Computed values

- ε-nickel nitride: r²SCAN G 80 GPa, modulus of elasticity in tension 213 GPa
- CuTi11O24 (space group C222): r2SCAN+U G 57 GPa, modulus of elasticity in tension 155 GPa
- monoclinic MoO$_2$Sc (space group C2/c, No. 15): r2SCAN+U calculated density 5.14 g cm⁻³, formation energy ΔE$_{cp}$ relative to the most competing phases 277 meV per atom
- cubic As$_2$Mg$_4$Se (space group Fd$\bar{3}$m, No. 227): r²SCAN calculated density 3.15 g cm⁻³, formation energy ΔE$_{cp}$ relative to the most competing phases 81 meV per atom, cohesive energy 3.07 eV atom⁻¹
- monoclinic Cu$_{16}$GaSc$_8$Te$_{32}$Y$_7$ (space group Cm, No. 8): r²SCAN incompressibility 45 GPa
- BaSc2TiRu2Ge (space group P4/nmm): r²SCAN G 37 GPa, modulus of elasticity in tension 93 GPa
- LaNiCu (space group Pnma), (101) surface: RPBE (remark: on (101), next to Cu, La and Ni) dissociative adsorption barrier of gas-phase N$_2$ (RPBE) 0.32 eV, dissociation barrier of adsorbed N$_2$ (RPBE) 0.77 eV, RPBE transition-state energy for N$_2$ dissociation 0.32 eV, RPBE dissociative adsorption energy of N$_2$ (adjacent fragments) -1.32 eV
- Ag2SiTe3 (space group Cc): r²SCAN G 14 GPa, modulus of elasticity in tension 38 GPa
- trigonal BiGeTe$_3$ (space group P$\bar{3}$1m, No. 162): r2SCAN+rVV10 magnetization M 0.00 Bohr magnetons per atom
- triclinic Mo$_3$O$_{14}$Sb$_2$ (space group P$\bar{1}$, No. 2): HSE calculated smallest valence-to-conduction band separation at the same k-point 2.70 eV
- triclinic FGdO$_{47}$Si$_{23}$ (space group P1, No. 1): r²SCAN incompressibility 40 GPa
- (20$\bar{2}$5) rhombohedral Al$_{14}$Sb$_{17}$ surface (space group R3m, No. 160): r2SCAN+rVV10 surface energy σ 0.81 J/m2
- HgBeTe2 (space group P-4m2), interstitial H: the study of a defect (r2SCAN+rVV10, against HSE06's band edges) defect formation energy at mid-gap under the most favorable growth conditions 1.90 eV
- trigonal Ga$_2$Rh$_3$Sc (space group P$\bar{3}$m1, No. 164): r²SCAN incompressibility 190 GPa
- spinel cadmium aluminate: HSE06 with spin-orbit coupling where it matters, at 300 K electron density-of-states effective mass (HSE06) 0.34 mₑ
- orthorhombic B$_2$O$_6$SrTh (space group Pmn2$_1$, No. 31): HSE calculated energy gap 6.60 eV
- monoclinic Te$_{12}$Th$_3$Y$_4$ (space group Cm, No. 8): r2SCAN+D4 mean atomic volume 37.5 Å³ per atom
- TaNi13Pd2Al4 (space group P4/mmm): r²SCAN mean atomic volume 11.7 Å³ per atom
- 3C-SiC (space group F-43m): derived from a search for surface states (r2SCAN) surface-to-bulk band gap ratio (semilocal DFT) 36 %
- orthorhombic As$_2$Cs$_3$Y (space group Ibam, No. 72), elements: metals: r²SCAN (remark: another defect is cheaper) formation energy of the most stable exchange antisite pair 3.20 eV
- tetragonal Ba$_2$OTe (space group P4/nmm, No. 129), K substituting for Ba (K$_\text{Ba}$): r2SCAN, against HSE06's band edges dopant acceptor level above the VBM 0.58 eV, deepest defect level measured from the nearest band edge 0.58 eV
- orthorhombic K$_6$S$_9$SiSn$_2$ (space group Pnma, No. 62): HSE calculated energy gap 1.82 eV
- orthorhombic magnesium metastannate (MgSnO$_3$) (space group Pnma, No. 62): HSE mean atomic volume 10.9 Å³ per atom
- monoclinic BiCuO$_8$W$_2$ (space group P2/c, No. 13): HSE calculated smallest valence-to-conduction band separation at the same k-point 2.39 eV, calculated density 8.15 g cm⁻³ [measured: BiCuO8W2 (triclinic, P-1): smallest direct gap 1.97 eV (powder, steady-state photoluminescence)]